With PBE, we obtain for NiGa₂Se₄ [I4̄2m] (+1% biaxial strain in the (001) plane) a total magnetic moment per atom of 0.3 μB per atom.
Calculations on arsenopyrite-type RuSbS (-0.75% uniaxial strain along [010]) with PET-MAD-S 1.6 (machine-learned potential) yield a V/N of 18 Å^3/atom.
Calculations on W₄SeTe₇ [Pm] with rev-vdW-DF2 yield a ΔHf of -0.1 eV per atom.
Calculations on Hf3SnO8 [P-4m2] with r²SCAN (remark: doubtful: it includes the strain energy of another functional's geometry) yield a ΔHf of -3.3 eV per atom.
Calculations on Cd₂Zn₂S₃Se [R3m] (-1.5% uniaxial strain along [0001]) with r2SCAN+D3(BJ) yield a hole conductivity effective mass (directional harmonic mean) of 0.440 mₑ.
With PBEsol+U, we obtain for a 2D sheet of V₂O₅ (+1.5% biaxial strain in its plane) an E_vac − E_CBM of 6.7 eV.
With PET-OMat-S (machine-learned potential), we obtain for MoGa2B2 [Imm2] a ΔHf of 0.2 eV per atom.
With PBEsol, we obtain for Ba₂SmCu₃O₇ [Pmmm] (-2% biaxial strain in the (001) plane) an a-axis length of 3.727 Å, a b-axis lattice constant of 3.798 Å, a c lattice constant of 11.74 Å, a density of 7.271 g/cm3, an average nearest-neighbor distance ⟨dNN⟩ of 2.046 Å and a smallest first-neighbour distance of samarium of 2.380 Å. Experiment gives Ba2SmCu3O7 (Pmmm) a = 3.85, b = 3.906, c = 11.734 Å (diffraction, on the paper's own axes).
Calculations on BiCuSeO [P4/nmm] (-2% biaxial strain in the (110) plane) with PBEsol yield a lowest q = 0 optical phonon frequency ν_opt (minus sign if imaginary) of 51.75 1/cm.
With LDA, we obtain for w-BN an elastic stiffness c33 of 1092 GPa, an elastic stiffness c44 of 343.6 GPa, a ν_VRH of 0.125, a calculated Vickers hardness (empirical relation) of 60.78 GPa, a longitudinal acoustic velocity (polycrystalline average) of 16.23 km/s and a transverse sound velocity vt of the polycrystalline aggregate of 10.63 km/s. In the lab, it shows a Knoop hardness of 3400 kgf/mm² (wurtzite), a longitudinal speed of sound of 16000 m/s (wurtzite, orientational average, inelastic X-ray scattering) and a transverse speed of sound of 11450 m/s (wurtzite, orientational average, inelastic X-ray scattering). In the lab, BN (cubic, F-43m) shows a Poisson's ratio of 0.12.
Calculations on ZnAl₂P₂I₂ [C2] (-1% biaxial strain in the (001) plane) with PBE yield an average electron effective mass of 0.47 mₑ.
With PBE, we obtain for InGaP₂ [P3m1] (-2.25% biaxial strain in the (10-10) plane, other dimensions held) an average nearest-neighbor distance ⟨dNN⟩ of 2.402 Å, a smallest first-neighbour distance of indium of 2.489 Å and a distance from indium to the furthest atom in its first coordination sphere of 2.528 Å.
With rev-vdW-DF2, we obtain for Mn₂PbP₂ [P6₃/mmc] a V/N of 16 Å^3/atom.
With PBE, we obtain for CaMgAsBr [Pmm2] (at 2 GPa) a V/N of 24 Å^3/atom.
With PET-OMat-S (machine-learned potential), we obtain for InCuSnBi [P3m1] an elastic stiffness c44 of 14.97 GPa, a ν_VRH of 0.393, a longitudinal acoustic velocity (polycrystalline average) of 2.496 km/s, a transverse sound velocity vt of the polycrystalline aggregate of 1.048 km/s and a θD from elastic constants of 119.2 K.
With GLLB-SC, we obtain for Ba₃SrO₄ [Pm3̄m] a hole conductivity effective mass (directional harmonic mean) of 1.066 mₑ.
Calculations on rock-salt AgBr [Fm-3m] with GFN1-xTB (tight binding) yield a bulk modulus of 55 GPa. Experimentally, it has a bulk modulus of 40.6 GPa.
Calculations on GaAl2N2P [P21] with PBE yield a calculated min. direct gap of 2.576 eV.
With revPBE+D3(BJ), we obtain for Zn₂SSe [P4̄m2] a V/N of 21 Å^3/atom.
Calculations on MgTe [Fm3̄m] (+1.5% biaxial strain in the (001) plane, other dimensions held) with HSE06@PBE yield a calculated band gap Eg of 1.0 eV. In experiments on unstrained MgTe (phase not stated), the band gap is 3.5 eV (approximate).
Calculations on InAlSe₂Te [Cm] (+1.5% uniaxial strain along [100]) with LDA yield an electronic density of states near the Fermi level (within about 0.2 eV) of 0.131 states/eV per atom.
With PET-OMat-S (machine-learned potential), we obtain for W₂CrOsO₁₂ [Imm2] a bulk modulus of 145 GPa.
Calculations on AgAlB₄C₄ [P2/m] (-0.5% uniaxial strain along [001]) with PBE yield a distance from carbon to the furthest atom in its first coordination sphere of 1.644 Å and an average transverse strain of 0.112 %.
With LDA+SOC, we obtain for a sheet of TiSSe (+1.2% uniaxial strain in its plane, at right angles to a shortest lattice vector) (remark: doubtful) an electronic density of states near the Fermi level (within about 0.2 eV) of 0.212 states/eV per atom.
With LDA, we obtain for Sn3Ta3C4Ge2 [P3m1] a V/N of 17 Å^3/atom.
Calculations on R8 Ge [R3̄] (+0.8% biaxial strain in the (0001) plane) with Tersoff (force field) yield a V/N of 22 Å^3/atom. When unstrained Ge (Fd-3m) is measured, the volume is 22.64 Å³/atom (298 K, diffraction).
Calculations on wurtzite GaN [P6₃mc] with PBEsol yield a V/N of 11 Å^3/atom. Experiment gives it a volume of 11.52 Å³/atom (diffraction).
With GFN1-xTB (tight binding), we obtain for SiGe [P6₃/mmc] an electronic density of states near the Fermi level (within about 0.2 eV) of 0.469 states/eV per atom, a ⟨vF⟩ of 6.433 10⁵ m/s and a total-energy difference E − E_Cm of 384.7 meV atom⁻¹.
Calculations on MgCr₂O₄ [I4₁/amd] (+1% biaxial strain in the (001) plane) with r²SCAN yield an a-axis length of 5.985 Å, a c lattice constant of 8.149 Å, a density of 4.376 g/cm3, an average nearest-neighbor distance ⟨dNN⟩ of 1.977 Å, a smallest first-neighbour distance of magnesium of 1.969 Å and a distance from magnesium to the furthest atom in its first coordination sphere of 1.969 Å. Experimentally, unstrained MgCr2O4 (I41/amd) has a = 5.894, c = 8.315 Å (5.7 K, synchrotron X-ray powder diffraction). Experimentally, unstrained MgCr2O4 (spinel, Fd-3m) has a density of 4.43 g/cm³ (calculated X-ray density).
With PBE, we obtain for fluorite-type CoSi2 [Fm-3m] an elastic stiffness c44 of 84.24 GPa. In experiments on CoSi2 (Fm-3m), the C44 is 84 GPa (single crystal, 298 K, ultrasonic).
With PBE, we obtain for SnSi₃Ge₄ [Pm] an energy per atom referenced to the Cm-ordered phase with 42% unlike pairs of -6.141 meV atom⁻¹.
With HSE06@PBE, we obtain for Ge₂Y₂Te₅ [P3̄m1] (-1.5% biaxial strain in the (0001) plane) a calculated min. direct gap of 1.303 eV.